DFT results

In experiments on BaTeO3 (P21/m), the optical gap is 3.8 eV (from a Tauc plot for direct transitions, at an unstated temperature, by diffuse reflectance, on a powder).
Q: What does DFT-HSE06 give for BaTeO3 (space group P21/m)?
A: The calculated band gap is 3.90 eV.

Task: estimate the r2SCANh result for Au2Bi3 (space group P6_3/mmc, no. 194).
Answer: mass density 12.44 g/cc and energy relative to competing phases 33 meV atom⁻¹

Task: estimate the DFT-r2SCAN result for Be32AsSe31 (space group P-43m).
Answer: formation enthalpy -0.89 eV/atom

Q: What does DFT-r2SCAN give for the (20-21) surface of BaPd3Au2 (space group P6/mmm)?
A: The vacuum work function is 3.80 eV.

Q: What does r2SCAN+rVV10 give for the (100) surface of Y3GaN (space group Pm-3m)?
A: The specific surface energy is 1.30 J m⁻².

Task: estimate the DFT-r2SCAN result for Mg7Zn56GeO64 (space group Cm, no. 8).
Answer: average volume per atom 11.9 Å3/atom

Q: What does derived from r2SCAN, and from the RPA on the lowest face (on RPBE's orbitals, with r2SCAN's relaxation) give for delafossite YCuO2 (space group R-3m, no. 166)?
A: The RPA Griffith toughness is 0.424 MPa √m.

Task: estimate the DFT-PBEsol result for perovskite-type DyRh3B.
Answer: formation enthalpy -0.80 eV/atom

Task: estimate the DFT-r2SCAN result for Zr2V2FeCo (space group C2/m, no. 12).
Answer: magnetic moment per atom 0.00 μ_B/atom

Q: What does DFT-r2SCAN give for the (110) face of GdCdIn2 (space group Cmcm, no. 63)?
A: The specific surface energy is 0.75 J m⁻².

Q: What does DFT-HSE06 give for NiAsS3 (space group C2/m, no. 12)?
A: The calculated band gap is 2.24 eV.

Q: What does r2SCAN+rVV10 give for Hg3Cd8TcTe12 (space group P1, no. 1)?
A: The modulus of elasticity in shear is 13 GPa and the elastic modulus is 34 GPa.

Q: What does DFT-r2SCAN give for the (001) face of Hf2Nb2C3 (space group C2/m, no. 12)?
A: The vacuum work function is 3.58 eV.

Q: What does DFT-r2SCAN give for HgCd4Ga2Se8 (space group P2, no. 3)?
A: The high-frequency dielectric constant ε∞ (r2SCAN) is 7.05.

Q: What does r2SCAN+rVV10 give for the (102) face of Ga4GeSb2Te (space group I-42m, no. 121)?
A: The valence band maximum below the vacuum level is 4.79 eV.

Task: estimate the DFT-r2SCAN result for the (101) face of FeCu (space group P4/mmm, no. 123).
Answer: Ead of O using r²SCAN -0.559 eV